First-principles data

Crystal & Space group & System & Method & Result & experiment \\
\hline
Ir$_3$Ge$_7$ & Im$\bar{3}$m & - & a learned potential, on slabs that it relaxed and DFT didn't & mean surface energy of the equilibrium shape, from slabs that a learned potential relaxed and DFT didn't 1.39 J/m²; share of the equilibrium shape on its main form of face, from slabs that a learned potential relaxed and DFT didn't 90 %; flatness of the equilibrium shape, from slabs that a learned potential relaxed and DFT didn't 1; elongation of the equilibrium shape, from slabs that a learned potential relaxed and DFT didn't 1; sphericity of the equilibrium shape, from slabs that a learned potential relaxed and DFT didn't 0.96 & - \\
MgB2C2 & P-3m1 & - & GW (G₀W₀@r2SCAN) & calculated band gap 3.1 eV & - \\
Ag$_2$MoO$_4$ & Pnnm & - & r2SCAN+rVV10 & energy of formation -1.3 eV/atom & Ag2MoO4 (Fd-3m): formation enthalpy = -840.9 kJ/mol \\
Sc$_4$Al$_2$O$_9$ & P$\bar{3}$c1 & - & r²SCAN & density 3.96 g/cm³; energy above competing phases 80 meV/atom; cohesive energy 6.84 eV/atom & - \\
NaSc3Ga4Zr2N10 & R3m & - & HSE06 & calculated band gap 0.0 eV & - \\
KInSb & P$\bar{3}$m1 & - & r2SCAN+rVV10 & net moment 0.0 μB/atom & - \\
KCuU$_2$V$_2$O$_{12}$ & P2$_1$/c & - & r2SCANh & energy of formation -2.7 eV/atom & - \\
Tl$_2$CuVSe$_4$ & C2 & neutral missing Cu atom & r2SCAN+rVV10 & change of the net moment by a vacancy 0.00 μB & - \\
Ni$_{13}$Ir$_8$Si$_2$B$_6$ & Fm$\bar{3}$m & (111) surface plane, slab: large & r²SCAN & adsorption energy of H2O by r2SCAN -0.58 eV; adsorption energy of NH3 by r2SCAN -0.96 eV; adsorption energy of H2O less that of NH3 by r2SCAN 0.38 eV & - \\
C14 LuMg2 & P63/mmc & - & r²SCAN & density 5.01 g/cm³; energy above competing phases -13 meV/atom; cohesive energy 2.63 eV/atom; states at Fermi level 0.76 per eV per atom & - \\
Sc2SnO2 & I4/mmm & - & r2SCAN+rVV10 & volume 17 Å³/atom & - \\
Ca3PdSnO6 & C2/c & - & a learned potential, on slabs that it relaxed and DFT didn't & mean surface energy of the equilibrium shape, from slabs that a learned potential relaxed and DFT didn't 1.17 J/m²; share of the equilibrium shape on its main form of face, from slabs that a learned potential relaxed and DFT didn't 45 %; flatness of the equilibrium shape, from slabs that a learned potential relaxed and DFT didn't 1.3; elongation of the equilibrium shape, from slabs that a learned potential relaxed and DFT didn't 1.24; sphericity of the equilibrium shape, from slabs that a learned potential relaxed and DFT didn't 0.91 & - \\
Na$_2$W$_2$O$_7$ & Cmc2$_1$ & - & r²SCAN & volume 13 Å³/atom & Na2W2O7 (Cmce): volume = 14.36 Å³/atom (diffraction) \\
NaLiO & P6$_3$/mmc & - & r²SCAN & density 2.46 g/cm³; energy above competing phases 63 meV/atom; cohesive energy 3.44 eV/atom & - \\
Rb$_2$B$_{10}$O$_{14}$(OH)$_4$·H$_2$O & P$\bar{1}$ & neutral missing O atom & r²SCAN & change of the net moment by a vacancy 0.00 μB & - \\
CdZnBe3S5 & P1 & - & HSE06 & calculated band gap 4.2 eV & - \\
Rb$_2$PtH$_4$ & P4$_2$/mnm & (201) surface plane & r²SCAN & surface energy 0.2 J/m2 & - \\
Cs2InBr3F2 & P4/mmm & - & r2SCAN+rVV10 & volume 30 Å³/atom & - \\
Pd6SiSb & Pmc21 & (210) surface & r²SCAN & work function 4.7 eV & - \\
KSrPaZrO$_6$ & P2$_1$ & - & HSE06 & calculated least direct gap 5.41 eV; calculated band gap with spin-orbit coupling 5.11 eV & - \\
Na$_2$Li$_4$LaSb$_2$As & R3m & - & r2SCAN+rVV10 & bulk modulus 41 GPa & - \\
Cd$_9$Te$_7$Se$_2$ & P$\bar{4}$m2 & - & r2SCAN+rVV10 & density 5.78 g/cm³; energy above competing phases 38 meV/atom; cohesive energy 2.46 eV/atom & - \\
SrYMgTaO$_6$ & P2$_1$ & - & r²SCAN & net moment 0.0 μB/atom & - \\
Cu$_2$FeI$_4$ & I$\bar{4}$ & - & r2SCAN+rVV10 & bulk modulus 27 GPa & - \\